Q: What does r2SCAN meta-GGA give for MoTi<sub>2</sub>ZrGe<sub>8</sub> (C222)?
A: The ΔH<sub>f</sub> is -0.33 eV per atom.

Q: What does HSE06 hybrid DFT give for substitutional silicon on the copper site in chalcopyrite InCuTe<sub>2</sub> (1 in 8)?
A: The theoretical maximum gap around the Fermi energy is 0.398 eV and the theoretical HOMO-LUMO energy gap ΔE<sub>HL</sub> is 0.000 eV.
When undoped InCuTe2 (I-42d) is measured, the band gap is 0.95 eV.

Q: What does GGA-PBEsol give for the (110) surface of CsCl-type NpAs (Pm-3m) (7.3 Å film)?
A: The D(E) averaged from about 0.2 eV below to about 0.2 eV above E<sub>F</sub> is 2.807 states/eV per atom, the spin polarization P close to the Fermi level is 90.34 % and the largest atomic spin magnetic moment is 3.923 μB.

Task: estimate the HSE03 result for a (100) film of Pt5Ag6 (about 9 Å thick ({211} on the underlying cubic axes), with Pd for the outermost Pt).
Answer: theoretical E<sub>gap</sub> 0.00 eV

Task: estimate the DFT-LDA result for an AlIrMn<sub>2</sub>(110) slab (F-43m) (8.3 Å film).
Answer: magnetic moment 1.82 μ_B/atom

Q: What does GGA-PBEsol give for InRu<sub>4</sub>Sc<sub>5</sub> (P4/mmm)?
A: The ΔH<sub>f</sub> is -0.55 eV per atom.

Q: What does r2SCAN+rVV10 give for Re substituting for Pt in PtS (P42/mmc) (1 in 16) (remark: doubtful: the cell's symmetry or starting geometry may have kept it from a lower structure)?
A: The net spin magnetic moment per cell is 3 μB and the largest atomic spin magnetic moment is 1.792 μB.

Q: What does r2SCAN meta-GGA give for neutral arsenic on the calcium site in AgPd<sub>3</sub>Ca<sub>2</sub>As<sub>4</sub> (P-4m2) (40-atom cell, from the pure elements)?
A: The E<sub>f</sub> is 4.03 eV.

Q: What does TASK give for a ZnAgScY(110) slab (F-43m) (9.8 Å film)?
A: The D(E) averaged from about 0.2 eV below to about 0.2 eV above E<sub>F</sub> is 0.503 states/eV per atom.

Q: What does HSE06 hybrid DFT give for a Zn<sub>2</sub>CuTa(110) slab (P4/mmm) (5.9 Å film)?
A: The work function is 4.23 eV.

Task: estimate the r2SCAN meta-GGA result for ordered CuGaSe<sub>0.5</sub>Te<sub>1.5</sub> (Cm).
Answer: mean separation ⟨d⟩ between gallium and its 4 closest neighbors 2.608 angstrom

Task: estimate the GGA-PBEsol result for a neutral platinum vacancy in PtPdRb<sub>2</sub>O<sub>4</sub> (Pm) (32-atom cell, from the pure elements) (remark: doubtful: it relaxed to a cell whose proportions differ from the given one's by over 8%).
Answer: E<sub>f</sub> 3.07 eV

Task: estimate the optB88-vdW result for BiYBa (I4/mmm).
Answer: atomic volume 37.2 Å³ per atom

Task: estimate the HSE06 hybrid DFT result for substitutional molybdenum on the strontium site (12-fold site) in Ruddlesden–Popper Ti<sub>2</sub>Sr<sub>3</sub>O<sub>7</sub> (16.7% Mo).
Answer: theoretical maximum gap around the Fermi energy 1.239 eV, theoretical HOMO-LUMO energy gap ΔE<sub>HL</sub> 1.239 eV and net spin magnetic moment per cell 2 μB
In the lab, undoped Ti2Sr3O7 (layered perovskite, I4/mmm) shows a band gap of 3.2 eV.

Task: estimate the HISS result for substitutional nickel on the aluminum site (site 2 of 3) in Al<sub>4</sub>CO<sub>4</sub> (Cmc2<sub>1</sub>) (1 in 24).
Answer: theoretical maximum gap around the Fermi energy 3.131 eV, theoretical HOMO-LUMO energy gap ΔE<sub>HL</sub> 3.131 eV, net spin magnetic moment per cell 3 μB and largest atomic spin magnetic moment 1.907 μB

Q: What does r2SCAN meta-GGA give for ZnRhMg (I4mm)?
A: The D(E) averaged from about 0.4 eV below to about 0.4 eV above E<sub>F</sub> is 0.270 states/eV per atom.

Task: estimate the GGA-PBEsol result for SrSnCdSb2 (Cmc21).
Answer: D(E) averaged from about 0.4 eV below to about 0.4 eV above E<sub>F</sub> 0.190 states/eV per atom

Task: estimate the HSE06 hybrid DFT result for ZrTiPd6 (P63/mmc).
Answer: atomic volume 15.3 Å³ per atom

Task: estimate the HSE06 hybrid DFT result for a Zn<sub>5</sub>Ni<sub>2</sub>La(010) slab (Immm) (3.6 Å film) (remark: doubtful: it includes the strain energy of another functional's geometry).
Answer: surface energy per unit area 1.13 J/m2

Task: estimate the r2SCAN meta-GGA result for a sheet of CoC4N2H4Cl2 (Cmmm) (1 layer).
Answer: largest atomic spin magnetic moment 2.595 μB

Task: estimate the GGA-PBEsol result for Cu substituting for Ag in Ba4AgIn (P4/mmm) (1 in 4).
Answer: substitution energy E<sub>sub</sub> 0.67 eV

Task: estimate the GGA-PBEsol result for a TlCs<sub>2</sub>Cl<sub>5</sub>(100) slab (I4mm) (15.4 Å film).
Answer: surface energy per unit area 0.09 J/m2

Task: estimate the GGA-PBEsol result for a neutral germanium vacancy (next to 3 Ge and 1 Si) in Ge<sub>3</sub>Si<sub>2</sub>C (P3m1) (24-atom cell) (remark: doubtful).
Answer: D(E) averaged from about 0.4 eV below to about 0.4 eV above E<sub>F</sub> 0.256 states/eV per atom

Task: estimate the r2SCAN meta-GGA result for a SnCo<sub>2</sub>Ti(110) slab (P4/mmm) (8.7 Å film).
Answer: D(E) averaged from about 0.2 eV below to about 0.2 eV above E<sub>F</sub> 0.538 states/eV per atom and spin polarization P close to the Fermi level -5.25 %

Q: What does DFT-LDA give for a PdSrSb(100) slab (I4<sub>1</sub>md) (9.0 Å film)?
A: The D(E) averaged from about 0.2 eV below to about 0.2 eV above E<sub>F</sub> is 0.642 states/eV per atom.

Q: What does r2SCAN meta-GGA give for a sheet of PdTeI2?
A: The IP is 5.96 eV.

Task: estimate the HSE06 hybrid DFT result for a neutral carbon interstitial in AgRhMg<sub>3</sub> (Cmcm) (30-atom cell).
Answer: D(E) averaged from about 0.4 eV below to about 0.4 eV above E<sub>F</sub> 0.322 states/eV per atom

Task: estimate the MGGAC result for a NaO(100) slab (Immm) (12.5 Å film).
Answer: electron affinity χ 0.93 eV

Task: estimate the DFT-LDA result for substitutional tin on the bismuth site in a sheet of SiBiTe<sub>3</sub> (1 in 6) (remark: doubtful).
Answer: net spin magnetic moment per cell 0.357 μB and largest atomic spin magnetic moment 0.041 μB

Task: estimate the r2SCAN meta-GGA result for Cd substituting for Bi in Pd9Al2Bi (P4/mmm) (1 in 4).
Answer: D(E) averaged from about 0.4 eV below to about 0.4 eV above E<sub>F</sub> 0.527 states/eV per atom

Task: estimate the r2SCAN+SOC result for Hf<sub>2</sub>S (P-3m1).
Answer: D(E) averaged from about 0.2 eV below to about 0.2 eV above E<sub>F</sub> 0.256 states/eV per atom and mean carrier speed at the Fermi energy 4.892 10⁵ m/s

Task: estimate the RS-DDH result for Na substituting for Li in LiNbO2 (P63/mmc) (25% Na).
Answer: theoretical maximum gap around the Fermi energy 2.488 eV and theoretical HOMO-LUMO energy gap ΔE<sub>HL</sub> 2.342 eV